Formula  Space group  measured  Theory  Result
ScRh3Zn2  P-3m1  -  r2SCAN meta-GGA  formation energy from the elements -0.72 eV atom⁻¹
Se9Ta2  P-1, no. 2  -  r2SCAN+rVV10  bulk modulus B 22 GPa
Ca2SbSe  C2/m, no. 12  -  r2SCAN+rVV10  L* (CIELAB colour) 58; a* value 15; b* 15; chroma C* 21
TeS2  Pbcn  -  r2SCAN+rVV10  conduction-band effective mass 0.40 m0
FeIr2Ni4  C2/m, no. 12  -  r2SCAN meta-GGA  density of states at the Fermi level with spin-orbit coupling 0.95 per eV per atom; cohesion energy calculated with SO coupling 5.12 eV atom⁻¹
C40H34N4  P-1, no. 2  -  r2SCAN+rVV10  number of electrons in occupied 2p states per C atom 2.8; carbon 2p band centre (filled states only, valence band top at zero) -5.16 eV; number of electrons in occupied 1s states per H atom 0.7; hydrogen 1s band centre (filled states only, valence band top at zero) -6.24 eV; number of electrons in occupied 2p states per N atom 3.6; nitrogen 2p band centre (filled states only, valence band top at zero) -5.03 eV
C14H13NO7  P21, no. 4  -  r2SCAN+rVV10  mean atoms-in-molecules (AIM) basin volume for C 8.9 Å³; mean atoms-in-molecules (AIM) basin volume for H 6.0 Å³; mean atoms-in-molecules (AIM) basin volume for O 16.3 Å³; mean atoms-in-molecules (AIM) basin volume for N 7.7 Å³
pyrochlore Y2Ti2O7  Fd-3m  -  r2SCAN shifted to the HSE06 gap  direct-transition absorption onset at α = 10 × 10⁴ cm⁻¹ 4.76 eV; direct-transition absorption coefficient α(589 nm) 0.00 per μm; limiting efficiency of a 0.5-micrometre-thick solar cell based on the direct absorption spectrum 0.0 %
AgPd4Pt  Fddd, no. 70  -  r2SCAN meta-GGA  number of electrons in occupied 4d states per Pd atom 9.3; occupied Pd 4d band center relative to the Fermi level -2.44 eV; number of electrons in occupied 5d states per Pt atom 9.0; occupied Pt 5d band center relative to the Fermi level -2.86 eV; number of electrons in occupied 4d states per Ag atom 9.8; occupied Ag 4d band center relative to the Fermi level -4.20 eV
C26H34Ag2N10O6  P-1, no. 2  -  r2SCAN+rVV10  stiffness coefficient c45 -0.3 GPa; stiffness coefficient c46 -2.1 GPa; stiffness coefficient c56 1.6 GPa
Al12InMg16  I-43m, no. 217  -  r2SCAN meta-GGA  bare intraband plasma frequency ħω_p 4.39 eV; lowest bulk plasmon energy 12.86 eV; quasi-static Q_LSPR (−ε_1/ε_2) at 633 nm 1.6; total solar absorptance of an opaque surface 16 %; daylight transmittance of a 10 nm film 12 %; mean interband ε″ (800–2500 nm) 98
La6GeP4  Cmcm  -  r2SCAN+rVV10  nearest-neighbour bond length d(La–P) 2.90 angstrom; nearest-neighbour bond length d(La–Ge) 3.06 angstrom
SnTaS2  P-6m2  SnTaS2 (P63/mmc): volume 20.49 Å³/atom (diffraction)  r2SCAN meta-GGA  average volume per atom 21.0 Å^3/atom
La6NTe5  C2/m, no. 12  -  r2SCAN+rVV10  number of electrons in occupied 5s states per Te atom 1.6; occupied Te 5s band center relative to the Fermi level -11.93 eV; number of electrons in occupied 5p states per Te atom 4.4; occupied Te 5p band center relative to the Fermi level -3.66 eV
Zn2SiS4  I-42m  -  r2SCAN with spin–orbit coupling  E_g (r2SCAN+SOC) 3.43 eV
Cs3Ca2CuCl9  C2/m  -  r2SCAN+rVV10  conduction-band effective mass 8.00 m0
NaPd3H2  Cmmm  -  r2SCAN meta-GGA  stiffness coefficient c55 10.7 GPa; stiffness coefficient c66 36.8 GPa
Au6Ge4Sr  I-42m, no. 121  -  r2SCAN meta-GGA  C_abs/V of a small sphere in water (400–700 nm) 15 μm²/μm³; C_abs/V of a small sphere in water (700–1350 nm) 4.0 μm²/μm³
Ba4SnTe5  I4, no. 79  -  r2SCAN+rVV10 shifted to the HSE06 gap  RI at 589 nm (polarization ⊥ c) 2.91; refractive index for 589 nm light polarised parallel to the c-axis 2.93
Pd5Sr2Zn4  Fmmm, no. 69  -  r2SCAN meta-GGA  number of electrons in occupied 4d states per Pd atom 9.6; occupied Pd 4d band center relative to the Fermi level -2.94 eV; number of electrons in occupied 3d states per Zn atom 10; occupied Zn 3d band center relative to the Fermi level -7.31 eV
C18H42B20  P-1  -  r2SCAN+rVV10  avg. Bader charge (C) -0.39 e; avg. Bader charge (H) -0.28 e; avg. Bader charge (B) 0.93 e
HfIn3Pd12  P4/mmm, no. 123  -  r2SCAN meta-GGA  shear modulus 51.8 GPa; modulus of elasticity 141 GPa; Poisson coefficient 0.36; theoretical density 11.7 g/cc; bulk modulus of elasticity 166 GPa; A_U 1.6
SrCrO3 (strontium chromite)  P21/m, no. 11  -  r2SCAN+U  avg. Bader charge (Sr) 1.64 e; avg. Bader charge (Cr) 2.05 e; avg. Bader charge (O) -1.23 e
Au2SiSrZn  I-4m2, no. 119  -  r2SCAN meta-GGA  stiffness coefficient c11 139 GPa; stiffness coefficient c12 37.5 GPa; stiffness coefficient c13 70.0 GPa; stiffness coefficient c33 104 GPa; stiffness coefficient c44 29.4 GPa; stiffness coefficient c66 6.2 GPa
AlCo2Fe2GaNi2  P-4m2, no. 115  -  r2SCAN meta-GGA  bulk resistivity times mean free path along the axis where the product is largest 11.3 ×10⁻¹⁶ Ω m²; current spin polarisation P 88 %
Ga3IrSc3  C2/m, no. 12  -  r2SCAN meta-GGA  density of states at the Fermi energy 0.52 per eV per atom
OsSc3Zn2  Cmmm, no. 65  -  r2SCAN meta-GGA  L* (CIELAB colour) 76; a* value -3; b* 1; chroma C* 3
Mg12Pr  I4/mmm, no. 139  -  r2SCAN meta-GGA  mean atoms-in-molecules (AIM) basin volume for Pr 29.2 Å³; mean atoms-in-molecules (AIM) basin volume for Mg 16.7 Å³
C30H18N10PtS6  P-1  -  r2SCAN+rVV10  computed smallest valence-to-conduction band separation at the same k-point 1.73 eV; computed band gap in the presence of spin-orbit coupling 1.70 eV
LaN2Ti  P4/nmm, no. 129  -  r2SCAN meta-GGA  C_abs/V of a small sphere in water (400–700 nm) 19 μm²/μm³; C_abs/V of a small sphere in water (700–1350 nm) 9.3 μm²/μm³
Ga2IrSc3  P4/mmm, no. 123  -  r2SCAN meta-GGA  width of the hyperbolic region 0.00 eV; mean interband ε″ (800–2500 nm) 27
FePtV  Cmcm, no. 63  -  r2SCAN meta-GGA  average volume per atom 13.8 Å^3/atom